Crystal & Space group & Case & Theory & Remark & Result & measured \\
\hline
Ag2WO4 & Pnn2 & - & B3LYP & the highest polar mode's & zone-centre transverse optical phonon frequency 893 cm⁻¹ & - \\
gurimite (Ba$_{3}$V$_{2}$O$_{8}$) & - & - & DFT (PBE) & - & volume per atom 16.3 A^3/atom & volume 15.88 Å³/atom (diffraction) \\
rocksalt LaN & - & - & r2SCAN meta-GGA & - & a-axis lattice constant 5.305 Å & a = 5.295 Å (NaCl type) \\
BaAl$_{4}$Se$_{7}$ & Pc & - & PBE0 & - & theoretical direct band gap 4.18 eV & - \\
B1 CaSe & - & - & HSEsol & without LO-TO splitting & top zone-centre optical mode 185 cm⁻¹ & highest zone-centre phonon 168 cm⁻¹ (single crystal, infrared reflection) \\
antifluorite Rb$_{2}$S & Fm$\bar{3}$m & - & vdW-DF-cx & - & a-axis lattice constant 7.708 Å & a = 7.65 Å (antifluorite) \\
Li$_{4}$GeS$_{4}$ & Pnma & - & optB88-vdW & - & ΔH$_{f}$ -1.18 eV/atom & - \\
tetragonal BiOCl & P4/nmm & - & r2SCAN meta-GGA & - & a-axis lattice constant 3.896 Å; cell parameter along the c axis 7.569 Å & a = 3.891, c = 7.369 Å (PbFCl type, 299 K) \\
HoCoO$_{3}$ & Pnma & - & MS2 & - & ΔH$_{f}$ -2.61 eV/atom & - \\
δ-AuSn & - & - & HSE06 hybrid DFT & - & a-axis lattice constant 4.371 Å; cell parameter along the c axis 5.596 Å & a = 4.323, c = 5.523 Å (NiAs (B8) type, powder, X-ray diffraction) \\
K2WO4 & C2/m & - & HSE06 hybrid DFT & - & volume per atom 18.9 A^3/atom & volume 18.36 Å³/atom (diffraction) \\
alpha-MnS & - & - & optB88-vdW & - & theoretical bandgap energy 0.68 eV & - \\
SbSBr & Pnma & - & HSE06+D3 & - & ΔH$_{f}$ -0.49 eV/atom & - \\
seligmannite (PbCuAsS$_{3}$) & - & - & r2SCAN+D4 & - & a-axis lattice constant 7.601 Å; unit-cell edge length b 8.128 Å; cell parameter along the c axis 8.824 Å & a = 7.634, b = 8.076, c = 8.737 Å (diffraction, on the paper's own axes) \\
alpha-TeO2 & P41212 & - & HSE06, corrected for spin-orbit coupling & - & theoretical bandgap energy 4.06 eV & band gap 3.69 eV (powder, 295 K, diffuse reflectance) \\
Li$_{2}$ZnSnSe$_{4}$ & Pc & - & B3LYP & - & theoretical direct band gap 2.74 eV & band gap 2.0 eV (powder, diffuse reflectance) \\
GdMnO3 & Pnma & - & RPBE & - & magnetization M 0.60 μB/atom & - \\
Cs$_{2}$SO$_{4}$ & Pnma & - & MS2 & - & theoretical direct band gap 5.83 eV & - \\
paraelectric CsH$_{2}$PO$_{4}$ & - & - & vdW-DF-cx & - & bulk elastic modulus 23 GPa & - \\
In4Te3 & Pnnm & - & HSEsol & - & theoretical bandgap energy 0.50 eV & band gap 0.46 eV \\
hcp Er & - & - & RPBE & - & single-crystal elastic constant C33 83.1 GPa; single-crystal elastic constant C44 27.4 GPa; single-crystal elastic constant C66 27.5 GPa & C33 84.7 GPa (295 K, measured values compiled by Hearmon), C44 28.1 GPa (hcp, single crystal, 298 K) \\
CsPbI$_{2}$Br & Pnma & - & rVV10 & - & volume per atom 45.2 A^3/atom & CsPbI2Br (P21/m): volume 48.16 Å³/atom (295 K, diffraction) \\
cotunnite (PbCl$_{2}$) & - & - & vdW-DF-cx & - & ΔH$_{f}$ -1.31 eV/atom & formation enthalpy -359.4 kJ/mol (C23, 298.15 K) \\
BaMnF$_{4}$ & Cmc2$_{1}$ & - & B3LYP & - & isotropic shear modulus 22.7 GPa; polycrystalline elastic modulus E 60.0 GPa; isotropic Poisson ratio ν 0.321; single-crystal elastic constant C11 127 GPa; single-crystal elastic constant C12 35.7 GPa; single-crystal elastic constant C13 56.6 GPa & - \\
SrFe$_{2}$As$_{2}$ & I4/mmm & - & r2SCAN+rVV10 & - & ΔH$_{f}$ -0.65 eV/atom & - \\
scheelite-type BaMoO$_{4}$ & - & - & HSE06+D3 & - & theoretical bandgap energy 5.74 eV & optical gap 4.3 eV (scheelite, powder, solid-state synthesis at 900 C, crystallite size 154 nm, UV-Vis absorption) \\
ilmenite CoTiO$_{3}$ & - & - & r2SCAN+D4 & in its own antiferromagnetic order & magnetization M 0.00 μB/atom & - \\
rocksalt ThS & - & - & SCAN & - & ΔH$_{f}$ -1.99 eV/atom & formation enthalpy -399.6 kJ/mol (298 K) \\
tetragonal Fe$_{2}$B & I4/mcm & - & r2SCAN+rVV10 & - & magnetization M 1.54 μB/atom & saturation moment per atom 1.27 μB (CuAl2 type) \\
Li$_{2}$PbGeS$_{4}$ & I$\bar{4}$2m & - & HSEsol & - & theoretical bandgap energy 3.00 eV & optical gap 2.41 eV (reported as an indirect gap, at an unstated temperature) \\
Ba$_{3}$Er$_{2}$P$_{4}$S$_{16}$ & Pbcn & - & DFT (PBEsol) & - & a-axis lattice constant 18.883 Å; unit-cell edge length b 10.169 Å; cell parameter along the c axis 12.469 Å & a = 19.078, b = 10.241, c = 12.568 Å (293 K, diffraction, on the paper's own axes) \\
cristobalite-like BPO$_{4}$ & - & on the r2SCAN structure & G₀W₀@HSE06 & - & theoretical direct band gap 11.95 eV & - \\